First-principles data

Crystal & Symmetry & Case & Theory & Result & experiment \\
\hline
NbNiP$_{2}$ & Pnma & - & r2SCAN & density 6.46 g/cm³; energy above competing phases 11 meV/atom; cohesive energy 5.27 eV/atom; states at Fermi level 0.31 per eV per atom & density = 6.25 g/cm³ (orthorhombic, directly measured density) \\
YAgCdP$_{2}$ & P3m1 & - & r2SCAN+rVV10 & density 5.98 g/cm³; energy above competing phases 52 meV/atom; cohesive energy 3.96 eV/atom & - \\
Ca5MgTi6O18 & Pmc21 & - & r2SCAN & density 4.03 g/cm³; energy above competing phases 24 meV/atom; cohesive energy 6.43 eV/atom & - \\
Lu3H2Br4 & P-3m1 & - & r2SCAN+rVV10 & width of the clear window above the lowest plasmon 0.00 eV; width of the hyperbolic range of photon energy 0.54 eV; chroma C* 8; lightness L* 50; redness a* -1; yellowness b* -8 & - \\
NaGaSnO$_{4}$ & Pmmn & temperature: 300 & Boltzmann equation in PET-MAD, on a structure that the potential relaxed and DFT didn't & mean lattice thermal conductivity at 300 K by the Boltzmann equation in a learned potential 5.00 W/(m K); lattice thermal conductivity in its best direction at 300 K by the Boltzmann equation in a learned potential 7.26 W/(m K); lattice thermal conductivity in its worst direction at 300 K by the Boltzmann equation in a learned potential 1.76 W/(m K); ratio of the best direction's lattice thermal conductivity to the worst's at 300 K by the Boltzmann equation in a learned potential 4.12; mean lattice thermal conductivity with one isotope of each element at 300 K by the Boltzmann equation in a learned potential 5.03 W/(m K); mean width of the phonons, as a share of their frequency, at 300 K by the Boltzmann equation in a learned potential 3.0 % & - \\
Na$_{3}$Pd$_{4}$P & P4/mmm & - & r2SCAN & volume 23.4 Å³ per atom & - \\
zinc blende aluminum phosphide & - & - & HSE06 & computed band gap 2.29 eV & band gap = 2.45 eV (zincblende, 298 K, indirect) \\
KAu2As & P4/nmm & - & HSE06 with spin-orbit coupling & computed band gap 0.67 eV & - \\
NOClF4 & I4/m & - & r2SCAN+D4 & field gradient Vzz at Cl -75.64 10²¹ V/m²; asymmetry η of the gradient at Cl 0.00; quadrupole resonance frequency of ³⁵Cl 74.71 MHz; quadrupole coupling of ³⁵Cl 149.42 MHz & - \\
K2MgTa2O7 & R-3m & - & r2SCAN & volume 19.4 Å³ per atom & - \\
LiRh$_{2}$Ge & Fm$\bar{3}$m & - & PBEsol & resistivity at 300 K of a square wire 8 nm wide 16.8 μΩ cm & - \\
HCl (hydrogen chloride) & P6$_{3}$/m & - & r2SCAN+rVV10 & volume 18.8 Å³ per atom & HCl (Cmc21): volume = 19.77 Å³/atom (diffraction) \\